Compound	Space group	System	expt.	Method	Result
Hf2SSeTe2	P3m1	P substituting for S, 1 in 4	-	PBE+D3(BJ)	lattice parameter a 3.756 Å; cell length c 12.80 Å; ⟨d⟩ from the doped site to its 3 NNs 2.553 Å; volume change per atom 0.612 %
bcc elemental iron	Im-3m	substitutional niobium impurity, sublattice concentration 1/32	-	PBEsol	lattice parameter a 2.805 Å; ⟨d⟩ from the doped site to its 8 NNs 2.484 Å; volume change per atom 2.080 %
monoclinic caustic soda	-	-	-	PBEsol	lattice parameter a 3.407 Å; b 3.371 Å; cell length c 5.655 Å
monoclinic TiSi2O6	C2	-	-	PBE	lattice parameter a 9.481 Å; b 5.059 Å; cell length c 5.773 Å; angle β between the conventional lattice vectors a and c 91.17 degrees
trigonal Ti2NbCN2	P3m1	selenium-on-carbon substitution, sublattice concentration 1/4	-	PBE	lattice parameter a 3.123 Å; cell length c 7.660 Å; ⟨d⟩ from the doped site to its 6 NNs 2.461 Å; volume change per atom 5.870 %
orthorhombic nickel monosilicide	Pnma	-	a = 5.18, b = 3.34, c = 5.62 Å (diffraction, on the paper's own axes), density = 5.92 g/cm³ (orthorhombic, theoretical density)	PBEsol	lattice parameter a 5.081 Å; b 3.376 Å; cell length c 5.506 Å; ρ 6.103 g/cm3; average nearest-neighbor distance ⟨dNN⟩ 2.264 Å; closest atom–atom distance 2.264 Å
tetragonal LuVS4	I41/amd	-	-	PBEsol	lattice parameter a 8.721 Å; cell length c 7.064 Å
hexagonal VWN2	P-6m2	cobalt-on-vanadium substitution (site 1 of 2), 16.7% Co-doped	-	PBEsol	lattice parameter a 2.803 Å; cell length c 16.42 Å; ⟨d⟩ from the doped site to its 6 NNs 2.156 Å; volume change per atom 0.149 %
NaAgCl2	P3m1	Mn substituting for Ag (site 2 of 3), 1 in 9	-	PBEsol	lattice parameter a 3.973 Å; cell length c 19.11 Å; ⟨d⟩ from the doped site to its 6 NNs 2.494 Å; volume change per atom 3.451 %
orthorhombic HfSi2C3	Cmc21	-	-	r²SCAN	lattice parameter a 9.910 Å; b 5.706 Å; cell length c 5.004 Å; ρ 6.355 g/cm3; average nearest-neighbor distance ⟨dNN⟩ 1.928 Å; closest atom–atom distance 1.866 Å
trigonal ordered Cd0.5Mg0.5S	P3m1	-	-	PBE	lattice parameter a 4.123 Å; cell length c 6.672 Å
orthorhombic CuIn4	Ccce	-	-	PBEsol	lattice parameter a 6.125 Å; b 11.89 Å; cell length c 6.154 Å; ρ 7.747 g/cm3; average nearest-neighbor distance ⟨dNN⟩ 2.711 Å; closest atom–atom distance 2.711 Å
Ga4AlP5	R3m	-	-	PBEsol	lattice parameter a 3.850 Å; cell length c 47.13 Å; ρ 3.795 g/cm3; average nearest-neighbor distance ⟨dNN⟩ 2.355 Å; closest atom–atom distance 2.353 Å
trigonal Mo3VS6Te2	P3m1	bromine-on-sulfur substitution (site 6 of 6), sublattice concentration 1/18	-	PBE+D3(BJ)	lattice parameter a 3.241 Å; cell length c 24.82 Å; ⟨d⟩ from the doped site to its 3 NNs 2.634 Å; volume change per atom 0.744 %
tetragonal ordered Ge0.1Si0.9	I-4	carbon-on-germanium substitution, sublattice concentration 1/4	-	r²SCAN	lattice parameter a 8.531 Å; cell length c 5.399 Å; ⟨d⟩ from the doped site to its 4 NNs 2.000 Å; volume change per atom -3.421 %
monoclinic Co2GeS2Se	P21	-	-	PBEsol	lattice parameter a 5.514 Å; b 5.511 Å; cell length c 5.524 Å; ρ 6.603 g/cm3; average nearest-neighbor distance ⟨dNN⟩ 2.239 Å; angle β between the conventional lattice vectors a and c 91.52 degrees